Simulation summary

[GAM] NaMnO2 [P2/c]: magnetization M = 0.00 Bohr magnetons per atom
[LDA] In3GaAsPSb2 [Cm], (001)-plane biaxial strain: -1.5%, cell clamped out of plane: energy difference ΔE with respect to the unstrained lattice = 5.386 meV atom⁻¹, average in-plane stress (σ_xx + σ_yy)/2 (tensile > 0) = -2.106 GPa
[PBEsol] Ag2HgSnS4 [I-42m], -0.5% strain applied along the [001] axis: volume per atom = 23.9 Å^3/atom
[PBEsol] Ta2Mo3IrAl2 [P4mm]: c33 = 348.1 GPa, c44 = 74.92 GPa, ν (Hill average) = 0.359, isotropic aggregate V_P = 5.134 km/s, v_t (polycrystal) = 2.406 km/s, Θ_D (elastic) = 323.1 K
[HSE06+D3(BJ)] TiSe2 [R3m]: softest optical mode frequency at q = 0 (negative if unstable) = 106.0 cm-1
[PBEsol] antiperovskite Sr3PbO [Pm-3m], -1% biaxial strain in the (110) plane: volume per atom = 26.4 Å^3/atom; vs measured: unstrained Sr3PbO (Pm-3m): volume 27.32 Å³/atom (diffraction)
[PBEsol] BaSr5Si2O10 [Fmm2] (remark: without LO-TO splitting): ω_max(Γ) = 916 cm-1
[r2SCAN] CsK3Ag2Sb2 [Pm]: calculated band gap E_g = 1.31 eV
[r2SCAN] K2AlTlTe4 [I-42m]: volume per atom = 34.4 Å^3/atom
[PBEsol] Cu2HgGeTe2SSe [Cm] (remark: without LO-TO splitting): ω_max(Γ) = 309 cm-1
[AK13] Au3VTe4 [P-43m] (remark: doubtful): average high-frequency dielectric constant = 10.45, directionally averaged long-wavelength refractive index = 3.233
[PBEsol] Ba2Zn2OSe2F2 [I4/mmm]: E_f = -2.16 eV/atom
[PBEsol] Rb4IBr3F4 [Amm2]: compression modulus = 21 GPa
[SevenNet-0 (machine-learned potential)] Mg5Se4Te [R3m] (remark: without LO-TO splitting): ω_max(Γ) = 294 cm-1
[RPA@r2SCAN] zinc-blende SiGe: E_f = 0.00 eV/atom
[r2SCAN+SOC] Mg6S5Se [P-3m1]: calculated minimum direct band gap = 3.606 eV